Sr2InRuO6 in C2/m
functional: r2SCAN
formation energy: -2.22 eV per atom

MgHgSeS in R3m, native S interstitial (S<sub>i</sub>)
functional: the study of a defect (r²SCAN+rVV10, against HSE06's band edges)
defect's formation energy in mid-gap, under the growth that favours it: 0.92 eV
interstitial's formation energy in mid-gap, from its element: 0.91 eV

Er<sub>2</sub>CO in C2/c
functional: r2SCAN
density: 10.31 g/cm³
energy above competing phases: -55 meV/atom

Ir<sub>2</sub>ZrIn in I4/mmm
functional: r²SCAN, Reuss's bound at 300 K
Reuss bulk modulus at 300 K by r2SCAN: 203.8 GPa

fergusonite holmium orthoniobate
functional: r²SCAN+rVV10
remark: 4f levels left out
calculated band gap: 4.11 eV
experiment: band gap = 4.93 eV (monoclinic fergusonite, powder, UV-vis diffuse reflectance)

Ca<sub>2</sub>Ga<sub>2</sub>O<sub>5</sub> in Ima2
functional: r2SCAN
density: 4.58 g/cm³
energy above competing phases: 9 meV/atom
cohesive energy: 5.30 eV/atom

YBi<sub>17</sub>Sc<sub>6</sub>O<sub>36</sub> in P1
functional: r²SCANh
volume: 15.9 Å³ per atom

arsenic monoselenide in P2<sub>1</sub>/c
functional: G₀W₀@r²SCAN, before the exciton
calculated band gap by G0W0, before the exciton: 1.67 eV

orthorhombic arsenic anhydride
functional: HSE06
calculated least direct gap: 3.77 eV
calculated band gap with spin-orbit coupling: 3.77 eV

KSmS<sub>2</sub> in R-3m
functional: r²SCAN+rVV10
bulk modulus: 47 GPa

Ca<sub>2</sub>Rh<sub>3</sub>In in R-3m
functional: r2SCAN
density: 7.29 g/cm³
energy above competing phases: 9 meV/atom
cohesive energy: 4.34 eV/atom
states at Fermi level: 0.52 per eV per atom

strontium zincate in Pnma
functional: r2SCAN
electronic permittivity by r2SCAN: 3.88